Relaxed structures from a DFT study of 2H-WS2 (P63/mmc) with V on 3.12% of the W sites (5.7×10²⁰ cm⁻³); bulk layered crystal, periodic array of neutral dopants, at the undoped r2SCAN+rVV10 lattice

They can include metastable forms, forms that only their symmetry keeps from distorting, and reference structures, such as a clean host or a free molecule. Many lattices were held, and may come from another functional.

A doped cell (64 S, 1 V and 31 W atoms), relaxed in r2SCAN+rVV10 on the undoped crystal's lattice:
96
Lattice="0 0 12.4942 6.341 10.9829 0 -6.341 10.9829 0" pbc="T T T"
S 0 3.661 1.56
S -1.588 6.405 1.56
S 1.588 6.405 1.56
S -3.175 9.15 1.562
S 3.175 9.15 1.562
S 0 9.151 1.562
S -4.758 11.897 1.56
S -1.586 11.899 1.562
S 1.586 11.899 1.562
S 4.758 11.897 1.56
S -3.171 14.647 1.56
S 0 14.649 1.562
S 3.171 14.647 1.56
S -1.552 17.409 1.592
S 1.552 17.409 1.592
S 0 20.097 1.592
W 0 1.831 3.124
W -1.585 4.576 3.124
W 1.585 4.576 3.124
W -3.173 7.319 3.124
W 0 7.319 3.124
W 3.173 7.319 3.124
W -4.76 10.067 3.124
W -1.588 10.066 3.124
W 1.588 10.066 3.124
W 4.76 10.067 3.124
W -3.173 12.815 3.124
W 0 12.817 3.124
W 3.173 12.815 3.124
W -1.587 15.563 3.124
W 1.587 15.563 3.124
V 0 18.305 3.124
S 0 3.661 4.688
S -1.588 6.405 4.687
S 1.588 6.405 4.687
S -3.175 9.15 4.685
S 3.175 9.15 4.685
S 0 9.151 4.686
S -4.758 11.897 4.687
S -1.586 11.899 4.686
S 1.586 11.899 4.686
S 4.758 11.897 4.687
S -3.171 14.647 4.687
S 0 14.649 4.685
S 3.171 14.647 4.687
S -1.552 17.409 4.655
S 1.552 17.409 4.655
S 0 20.097 4.655
S 0 1.83 7.806
S -1.586 4.576 7.806
S 1.586 4.576 7.806
S -3.171 7.322 7.805
S 0 7.322 7.805
S 3.171 7.322 7.805
S -4.756 10.067 7.805
S -1.586 10.067 7.805
S 1.586 10.067 7.805
S 4.756 10.067 7.805
S -3.17 12.813 7.805
S 0 12.814 7.805
S 3.17 12.813 7.805
S -1.585 15.56 7.805
S 1.585 15.56 7.805
S 0 18.305 7.805
W 0 3.661 9.371
W -1.586 6.407 9.371
W 1.586 6.407 9.371
W -3.171 9.152 9.371
W 0 9.152 9.371
W 3.171 9.152 9.371
W -4.756 11.897 9.371
W -1.585 11.898 9.371
W 1.585 11.898 9.371
W 4.756 11.897 9.371
W -3.17 14.644 9.371
W 0 14.645 9.371
W 3.17 14.644 9.371
W -1.585 17.39 9.371
W 1.585 17.39 9.371
W 0 20.135 9.371
S 0 1.83 10.936
S -1.586 4.576 10.936
S 1.586 4.576 10.936
S -3.171 7.322 10.937
S 0 7.322 10.936
S 3.171 7.322 10.937
S -4.756 10.067 10.937
S -1.586 10.067 10.936
S 1.586 10.067 10.936
S 4.756 10.067 10.937
S -3.17 12.813 10.936
S 0 12.814 10.936
S 3.17 12.813 10.936
S -1.585 15.56 10.937
S 1.585 15.56 10.937
S 0 18.305 10.937
